Calculated properties

| Formula | Symmetry | System | Method | Remark | Result | experimental value |
|---|---|---|---|---|---|---|
| rhombohedral GaAuPAs | R3m | - | PBE | - | formation enthalpy -0.07 eV/atom | - |
| CaH₂O₂ | - | sheet | revPBE+D3(BJ) | - | ionization energy 4.85 eV | - |
| AlAsO4 | P3221 | - | rSCAN | - | V/N 13.7 Å3/atom | volume 13.66 Å³/atom (diffraction) |
| tetragonal FeNi₂ intermetallic | I4/mmm | fixed PtNi₂ cell | PBE | - | magnetic moment per atom 1.34 μB per atom | unstrained FeNi2 (alloy, Fm-3m): saturation moment per atom 1.444 μB (2 K, SQUID) |
| orthorhombic yttrium orthoniobate | Cmmm | at 5 GPa | PBEsol | - | average electron effective mass 0.81 m₀ | - |
| WMoSe2Te2 | P3m1 | +2.25% biaxial strain in the (0001) plane | LDA | doubtful | average electron effective mass 0.53 m₀ | - |
| trigonal indium gallium nitride InGa₂N₃ | P3m1 | +2% (0001) biaxial strain | PBEsol | - | strain-induced change in total energy 9.326 meV/atom; half-trace of the in-plane stress tensor (compression negative) 6.203 GPa | - |
| orthorhombic bismuth nitride Bi₃N₅ | Imm2 | - | AM05 | - | DOS within ~0.2 eV of EF 0.320 states/eV per atom | - |
| rhombohedral thallium indium vanadium oxide TlInV₂O₆ | R3̄ | R3̄ atomic arrangement with 0% mixed pairs | PBEsol | - | V/N 23.6 Å3/atom | - |
| hexagonal Ti₃Pb intermetallic | P6₃/mmc | - | PBEsol | - | V/N 17.9 Å3/atom | - |
| monoclinic Sn₂Hf₂S₇Se | Cm | +2% strain applied along the [001] axis | PBEsol | - | V/N 23.4 Å3/atom | - |
| W2TiMoSe8 | Pmm2 | at 1.5 GPa | rev-vdW-DF2 | - | V/N 20.6 Å3/atom | - |